formula & space group & system & method & remark & result & experiment \\
\hline
Ti$_{4}$CN$_{3}$ & Pm$\bar{3}$m & under an applied pressure of 7.5 GPa & r²SCAN & - & volume 9.4 Å³/atom & - \\
SrCaTi$_{2}$O$_{6}$ & I$\bar{4}$2m & +0.5% [110] uniaxial strain & rigid-ion Morse (force field) & - & energy relative to the unstrained cell 0.169 meV/atom; uniaxial stress, positive in tension 0.915 GPa & - \\
SrPbAsBr & Pmm2 & - & GLLB-SC & doubtful & mean electron effective mass 0.81 m_e & - \\
Cd5HgSe6 & P-3m1 & at 0.5 GPa & GGA-PBEsol & - & volume 22.2 Å³/atom & - \\
ZrWAl$_{6}$ & C2/m & (001) in-plane biaxial strain of -1% & GGA-PBEsol & - & lattice constant a 9.303 Å; lattice constant b 3.806 Å; lattice constant c 7.735 Å; density 5.785 g/cm³; mean distance to the nearest neighbour 2.692 Å; shortest distance from W to its first shell of neighbours 2.672 Å & - \\
In2AlSbAs2 & I-4m2 & -3% biaxial strain in the (001) plane, other dimensions held & GGA-PBE & - & lowest optical phonon at the zone centre (negative if imaginary) 32.99 cm⁻¹ & - \\
ZrTa$_{3}$C$_{4}$ & C2/m & (001) in-plane biaxial strain of -0.5% & PET-OMat-S (machine-learned potential) & - & energy relative to the unstrained cell 1.104 meV/atom; mean in-plane stress, positive in tension -3.095 GPa & - \\
Lu2Hf2O7 & Fd-3m & on the lattice of Lu2Ti2O7 & GGA-PBEsol & - & mean distance to the nearest neighbour 2.042 Å; mean distance from the Hf site to its 6 nearest neighbours 2.002 Å & - \\
Zr$_{3}$Hf$_{2}$Se$_{10}$ & I4/mmm & under an applied pressure of 1.5 GPa & GGA-PBE & - & calculated band gap 0.00 eV & - \\
Sr2Ni2O5 & P4/mmm & - & SevenNet-l3i5 (machine-learned potential) & without LO-TO splitting & highest zone-center phonon frequency 580 cm-1 & - \\
C1b MnAuSb & - & - & MACE-MPA-0 (machine-learned potential) & not the ground state & volume 22.5 Å³/atom & volume 21.58 Å³/atom (diffraction) \\
MnFe$_{2}$Pd$_{2}$Ni$_{7}$ & Pmm2 & - & TPSS & - & net magnetic moment 1.25 μB/atom & - \\
sellaite (magnesium fluoride) & - & under an applied pressure of 5 GPa & HSE06@PBE & - & calculated smallest direct gap 9.739 eV & MgF2 (P42/mnm) at ambient pressure: band gap 12.4 eV (reflectance) \\
PdPtCu$_{6}$ & Fm$\bar{3}$m & - & GGA-PBE & - & volume 12.9 Å³/atom & - \\
CdZn$_{2}$S$_{3}$ & P3m1 & - & Stillinger-Weber (force field) & - & volume 21.4 Å³/atom & - \\
La$_{2}$RhZn & P4/mmm & - & SCAN & doubtful: it includes the strain energy of another functional's geometry & formation energy -0.53 eV/atom & - \\
ZrHfO$_{4}$ & I$\bar{4}$m2 & at the lattice parameters of ZrTiO$_{4}$ & GGA-PBEsol & - & mean distance to the nearest neighbour 1.994 Å; mean distance from the Hf site to its 6 nearest neighbours 2.018 Å & - \\
ZrSi$_{2}$O$_{6}$ & C222 & (001) in-plane biaxial strain of +1.2% & GGA-PBEsol & - & volume 17.3 Å³/atom & - \\
CoAg$_{2}$Cu$_{5}$ & P3m1 & -2.25% [1$\bar{1}$00] uniaxial strain & r²SCAN & - & net magnetic moment 0.24 μB/atom & - \\
Zn$_{2}$Sn$_{2}$GeO$_{8}$ & C2/m & at the lattice parameters of Cd$_{2}$Sn$_{2}$GeO$_{8}$ & GGA-PBEsol & - & mean electron effective mass 0.17 m_e & - \\
CdZnH$_{2}$F$_{2}$ & Cmmm & - & PBE+D3(BJ) & doubtful & hole mass (harmonic mean over directions) 0.640 m_e & - \\
yttrium chromate(V) (YCrO$_{4}$) & I4$_{1}$/a & (001) in-plane biaxial strain of +2% & PW91 & - & net magnetic moment 0.17 μB/atom & - \\
SnGe & F-43m & - & rev-vdW-DF2 & - & shear modulus (Hill average) 27.02 GPa; Young's modulus (Hill average) 66.90 GPa; elastic constant C11 68.50 GPa; elastic constant C12 29.65 GPa; elastic constant C44 33.69 GPa & - \\
La$_{2}$TiFeO$_{6}$ & P4/mmm & - & GGA-PBEsol & - & net magnetic moment 0.32 μB/atom & - \\
MnFeCo$_{2}$ & P4/mmm & - & MACE-MPA-0 (machine-learned potential) & - & volume 11.7 Å³/atom & - \\
magnesium tantalate (MgTa$_{2}$O$_{6}$) & Cmmm & - & SevenNet-0 (machine-learned potential) & - & formation energy -2.86 eV/atom & - \\
SrCd$_{2}$As$_{2}$ & P$\bar{3}$m1 & (0001) in-plane biaxial strain of +1.2% & PET-MAD-S 1.6 (machine-learned potential) & - & volume 26.2 Å³/atom & - \\
B2 TiNi & Pm-3m & - & GGA-PBEsol & - & density of states within about 0.2 eV of the Fermi level 1.370 states/eV per atom; mean Fermi velocity 3.446 10⁵ m/s & - \\
LiFeN & P6$_{3}$mc & +1.5% [0001] uniaxial strain & vdW-DF-C09 & - & lowest optical phonon at the zone centre (negative if imaginary) 53.47 cm⁻¹ & - \\
Ga3AlAs4 & P3m1 & +3.6% uniaxial strain along [0001] & r²SCAN & - & calculated smallest direct gap 0.811 eV & Ga0.75Al0.25As (alloy, F-43m): band gap 1.81 eV (film, 300 K, direct, reflectivity) \\
Zn$_{5}$In & R32 & - & PET-OMAD-S (machine-learned potential) & - & lowest optical phonon at the zone centre (negative if imaginary) 38.81 cm⁻¹ & - \\
Al$_{3}$P$_{2}$As & Imm2 & - & DFT-LDA & without LO-TO splitting & highest zone-center phonon frequency 437 cm-1 & - \\